Formula  Space group  Case  Functional  Result  lab value
tetragonal K2CuZnTe4  No. 119  -  r2SCAN meta-GGA  K_0 26 GPa  -
triclinic Na3Mn2O5  No. 2  gap: HSE06, wavelength: 589, thickness: 500  r2SCAN+U  computed Kane energy parameter of the lowest vertical band-to-band transition 0.03 eV  -
tetragonal Tl2MnGeSe4  No. 121  -  r2SCAN+rVV10  computed minimum direct band gap 0.78 eV  -
tetragonal SrCd4O5  No. 87  -  HSE06 hybrid DFT  E_form -1.38 eV atom⁻¹  -
monoclinic trivanadium heptoxide (V3O7)  No. 5  -  r2SCAN meta-GGA  computed bandgap 0.73 eV  -
SrCd2I6  P-3m1  -  r2SCAN+rVV10  E_form -1.09 eV atom⁻¹  -
orthorhombic Li5MnN4  No. 59  compare: mixture  RPBE  V_0 (RPBE) 10.40 Å3/atom; RPBE enthalpy of formation ΔH_f at 0 K -0.419 eV atom⁻¹  -
tetragonal KBaMn2Bi3  No. 139  -  r2SCAN meta-GGA  E_form -0.55 eV atom⁻¹  -
cubic cesium titanium iodide (Cs2TiI6)  No. 225  -  rev-vdW-DF2  volume per atom 41.1 Å3/atom  -
monoclinic K4MnO3I2  No. 12  -  r2SCAN+rVV10  volumetric mass density 2.87 g/cm³; decomposition energy (negative if stable) 27 meV atom⁻¹; atomisation energy per atom 3.71 eV atom⁻¹  -
orthorhombic SrMnSbAs  No. 62  -  r2SCAN meta-GGA  largest atomic magnetic moment 4.01 μB; saturation magnetisation μ_0M_s 0.00 T; spin polarization ratio at the Fermi energy (absolute value) 0.0 %; energy change from FM to the most stable non-FM ordering -382.8 meV per magnetic atom  -
monoclinic HoAu4  No. 11  -  GGA-PBE  shear modulus G 22 GPa; E 62 GPa  -
hexagonal MnCu3  No. 194  -  r2SCAN meta-GGA  magnetic moment 0.00 μ_B/atom  -
tetragonal Fe3Ni  No. 123  -  r2SCAN meta-GGA  volumetric mass density 8.11 g/cm³; decomposition energy (negative if stable) 25 meV atom⁻¹; atomisation energy per atom 4.70 eV atom⁻¹; DOS(E_F) 0.56 per eV per atom  -
hexagonal RbVBr3  No. 194  -  HSE06 hybrid DFT  computed minimum direct band gap 4.11 eV  -
RbLu2OF5  P3m1  -  r2SCAN meta-GGA  volume per atom 15.0 Å3/atom  -
rhombohedral copper(III) fluoride (CuF3)  No. 167  -  r2SCAN meta-GGA  volumetric mass density 4.53 g/cm³; decomposition energy (negative if stable) -160 meV atom⁻¹; atomisation energy per atom 3.30 eV atom⁻¹  -
orthorhombic TlLuSb2O8  No. 44  -  r2SCAN+rVV10  magnetic moment 0.00 μ_B/atom  -
monoclinic BaSrBiF  No. 14  nonmagnetic calculation  r2SCAN meta-GGA  volumetric mass density 5.58 g/cm³; atomisation energy per atom 4.08 eV atom⁻¹  -
monoclinic arsenic trioxide (As2O3)  No. 4  -  r2SCAN+D4  E_form -1.28 eV atom⁻¹  As2O3 (phase not stated): formation enthalpy = -157 kcal/mol (298 K)
tetragonal SrMn2Sb2  No. 139  -  r2SCAN+rVV10  E_form -0.65 eV atom⁻¹  -
tetragonal manganese monoboride (MnB)  No. 141  -  r2SCAN meta-GGA  magnetic moment 1.09 μ_B/atom  MnB (orthorhombic FeB-type, Pnma): saturation moment per atom = 0.915 μB (ceramic, 5 K, SQUID magnetic hysteresis)
tetragonal TlCl2  No. 88  -  HSEsol  computed bandgap 3.27 eV  -
orthorhombic SrNi5Ge3  No. 63  -  r2SCAN meta-GGA  volumetric mass density 7.39 g/cm³; decomposition energy (negative if stable) -30 meV atom⁻¹; atomisation energy per atom 4.51 eV atom⁻¹; DOS(E_F) 0.48 per eV per atom  -